ramsdellite TiO2 (space group Pnma); r2SCAN; ΔEf -3.27 eV/atom [experiment: TiO2 (phase not stated): formation enthalpy -224.6 kcal/mol]
bismuth telluride chloride (space group P6₃mc); r2SCAN+rVV10; ΔEf -0.72 eV/atom [experiment: formation enthalpy -165 kJ/mol (give or take 0.023, at 298 K, from vapour pressures)]
CsLi₂Cl₃ (space group Pbcn); r2SCAN+rVV10; ΔEf -2.20 eV/atom
YSc(BO3)2 (space group R-3); r2SCAN; ΔEf -3.31 eV/atom
BaCa₆O(AsO₄)₄ (space group R3̄m); r2SCAN; ΔEf -2.56 eV/atom
GaCrSe₃ (space group Pnma); r2SCAN; ΔEf -0.80 eV/atom
C₈H₁₂CoN₂O₄S (space group Pmc2₁); r2SCAN+rVV10; ΔEf -0.41 eV/atom
OII-hafnium dioxide; r2SCAN; ΔEf -3.69 eV/atom [experiment: HfO2 (monoclinic, P21/c): formation enthalpy -1144.7 kJ/mol (298 K)]